When the tantalum tungsten carbide TaWC2 in #166 ((10-10) biaxial strain, ε = -3%) is calculated with PBEsol, the average volume per atom is 10 Å³ per atom.

When Ca2TiGeP4 in I-4 is calculated with PET-OMAD-S (machine-learned potential), the ΔEf is -0.6 eV/atom.

We ran r2SCAN on Pt2Ni3 in I4/mmm (remark: doubtful: it includes the strain energy of another functional's geometry) and found that its ΔEf is 0.0 eV/atom.

When Ge2BiGaTe5 in #156 (+3% [1-100] uniaxial strain) is calculated with rev-vdW-DF2, the uniaxial stress σ (positive in tension) is 0.888 GPa.

We ran LDA on PbBr2 in Cmce (+3% biaxial strain in the (001) plane) (remark: without LO-TO splitting) and found that its maximum zone-center phonon frequency (no LO-TO splitting) is 144 cm^-1.

When Ca2ZnCl6 in C2/m is calculated with optB88-vdW, the average volume per atom is 25 Å³ per atom.

In the lab, In0.75Ga0.25As (alloy, F-43m) shows a band gap of 0.57 eV (12 K, band-to-band photoluminescence peak). We ran HSE06 on the indium gallium arsenide In3GaAs4 in #215 and found that its calculated band gap is 0.3 eV.

When cubic strontium titanium trioxide in #221 is calculated with PBE, the total-energy difference E − E_P4mm is 1.28 meV/atom.

We ran HSE06@PBE on Ge5SiN8 in #216 (+4.5% [111] uniaxial strain) and found that its calculated direct gap Eg,dir is 2.838 eV.

When GdAg (Pm-3m) is measured, the volume is 24.76 Å³/atom (diffraction). When CsCl-type GdAg in Pm-3m is calculated with PBEsol+U, the average volume per atom is 24 Å³ per atom.

In experiments on unstrained NbTe2 (C2/m), the volume is 26.20 Å³/atom (diffraction). We ran PBE+D3(BJ) on 1T-niobium(IV) telluride in #164 ((0001) biaxial strain, ε = +1.5%) and found that its average volume per atom is 26 Å³ per atom.

In experiments on CdS (zincblende, F-43m), the band gap is 2.4 eV (300 K, direct). When cadmium monosulfide in #186 (initialized in the P63mc phase) is calculated with HSE06@PBE, the calculated direct gap Eg,dir is 2.013 eV.

We ran PBEsol on Na2Nb3S6 in R32 (-1% uniaxial strain along [0001]) (remark: doubtful) and found that its electronic density of states near the Fermi level (within about 0.4 eV) is 0.291 states/eV per atom.

We ran PBEsol on silver bismuth sulphide in #141 and found that its total-energy difference E − E_R-3m is 40.26 meV/atom.

We ran PBE+D3(BJ) on Mg2H2SiO5 in Imm2 (remark: doubtful: it includes the strain energy of another functional's geometry) and found that its ΔEf is -2.3 eV/atom.

We ran LDA on HfSi5N8 in #6 (remark: doubtful) and found that its electron effective mass m* is 0.99 m₀.

When the scandium indium nitride Sc4InN5 in #166 ((0001) biaxial strain, ε = -2%) is calculated with WC, the calculated band gap is 0.2 eV.

When unstrained Fe3Si (D0_3 (AlFe3 type), Fm-3m) is measured, the saturation moment per atom is 1.21 μB (6.5 K). We ran PW91 on Fe3Si in Pm-3n (on the lattice of V3Si) and found that its magnetization M is 1.8 Bohr magnetons per atom.

When Al4PAsSb2 in Cm (-1% biaxial strain in the (100) plane) is calculated with MACE-MPA-0+D3(BJ) (machine-learned potential), the lowest q = 0 optical phonon frequency ν_opt (minus sign if imaginary) is 65.71 cm^-1.

We ran PET-OMAD-S (machine-learned potential) on Sc2PtCdZn2 in Amm2 (+1.2% shear strain between [100] and [010]) and found that its strain energy is 0.369 meV/atom and its σ_shear is 0.574 GPa.

We ran PBE on V6Ru16AsP6 in Fm-3m and found that its calculated lowest unoccupied minus highest occupied band energy on the Brillouin-zone sampling grid (can exceed the band gap, 0 if smaller than 0.1 eV) is 0.00 eV.

We ran r²SCAN+rVV10 on manganous bromide in #12 (remark: doubtful) and found that its harmonic mean of the directional hole effective masses is 1.345 m₀.

Experiment gives SiC (phase not stated) a formation enthalpy of -65.3 kJ/mol (298 K, marked uncertain). We ran rev-vdW-DF2 on carborundum in #187 and found that its ΔEf is 0.2 eV/atom.

When the cobalt zinc oxide CoZnO2 in #187 is calculated with LDA, the ΔEf is -1.1 eV/atom.

We ran PBEsol on the barium mercury fluoride BaHgF4 in #166 (remark: without LO-TO splitting) and found that its maximum zone-center phonon frequency (no LO-TO splitting) is 321 cm^-1.

When B3PSb2 in #156 ((0001) biaxial strain, ε = +1%) is calculated with PBEsol, the a-axis length is 3.580 angstrom, the c-axis length is 8.675 angstrom, the theoretical density is 5.293 g/cm^3, the mean nearest-neighbour (NN) spacing is 2.112 angstrom, the minimum first-shell distance around B is 1.935 angstrom and the longest B–neighbour distance in the first coordination sphere is 2.283 angstrom.

We ran PET-OMAD-S (machine-learned potential) on Zn3S2Se in P3m1 (+1.5% biaxial strain in the (0001) plane) and found that its average volume per atom is 21 Å³ per atom.

When intermetallic RePt2Ni in #123 (fixed FePt2Ni cell) is calculated with PBEsol, the calculated band gap is 0.0 eV.

In experiments on BaTiO3 (Pm-3m), the band gap is 3.41 eV (thermal gap from high-temperature equilibrium conductivity (above 600 C), conductivity minimum vs PO2). We ran GW (G₀W₀@PBE) on cubic BaTiO3 in Pm-3m and found that its calculated direct gap Eg,dir is 3.184 eV.

When the titanium molybdenum chromium nitride TiMo4Cr3N8 in #156 ((0001) biaxial strain, ε = -4.5%) is calculated with r2SCAN, the strain perpendicular to the (0001) plane is 2.476 %.

We ran PBE on SnGeSb4Te8 in #8 (+2% [001] uniaxial strain) and found that its average volume per atom is 35 Å³ per atom.

We ran MACE-MPA-0 (machine-learned potential) on intermetallic CoNi3 in #139 (+3% [001] uniaxial strain) and found that its strain energy is 6.195 meV/atom and its uniaxial stress σ (positive in tension) is 6.223 GPa.